Computed values

r²SCAN run on rock salt potassium chloride finished: arithmetic mean of the Voigt and Reuss shear moduli = 10.47 GPa, Hill-averaged Young's modulus = 26.32 GPa, elastic stiffness constant C11 = 45.47 GPa, elastic stiffness constant C12 = 4.32 GPa, elastic stiffness constant C44 = 6.42 GPa [expt.: shear modulus 10.2 GPa (polycrystal, 99% dense), Young's modulus 24.25 GPa (NaCl structure, polycrystal, 298 K, Voigt-Reuss-Hill average of single-crystal constants, from single-crystal elastic constants), C11 39.8 GPa (rock-salt, single crystal, 293 K), C12 6.9 GPa (295 K), C44 6.25 GPa (rocksalt)]
DFT-LDA run on GaCaGeH (P3m1, trigonal) finished: average volume per atom = 16.4 A^3/atom [expt.: volume 17.90 Å³/atom (diffraction)]